First-principles data

| Compound | Space group | System | measured | Method | Result |
|---|---|---|---|---|---|
| LaRu4Bi12 | Im-3 | - | - | DFT-r2SCAN | magnetic moment per atom 0.0 μB/atom |
| β-MnO2 | P42/mnm | - | ordered moment 2.34 μB (for Mn) | r2SCAN+rVV10 | largest atomic magnetic moment 2.38 Bohr magnetons; μ0M 0.00 T; energy change from FM to the most stable non-FM ordering -61.3 meV per magnetic atom |
| B3PO3 | Amm2 | - | - | DFT-r2SCAN | mass per unit volume 2.24 g/cc; energy above the convex hull of competing phases 237 meV/atom; E_coh per atom 6.07 eV atom⁻¹ |
| K2SnGeF6 | R3 | - | - | rev-vdW-DF2 | mean atomic volume 19 Å³/atom |
| RbAgF5 | #4 | - | - | DFT-HSE06 | electronic band gap at the HSE06 level 2.44 eV |
| Mn3Fe | #194 | NSP calculation | - | DFT-PBE | shear modulus of elasticity 145 GPa; Young's modulus 372 GPa |
| LuNi2Be2 | #139 | NSP calculation | - | DFT-r2SCAN | shear modulus of elasticity 64 GPa; Young's modulus 164 GPa |
| Na3RhH4 | #63 | - | - | DFT-HSE06 | computed direct gap Eg^dir 1.56 eV |